Calculated properties

formula & space group & method & largest spin moment on one atom [μB] & observed \\
\hline
BiFeO3 & P4mm & rev-vdW-DF2 & 3.658 & BiFeO3 (rhombohedrally distorted perovskite, R3c): ordered moment 4.11 μB (single crystal, for Fe) \\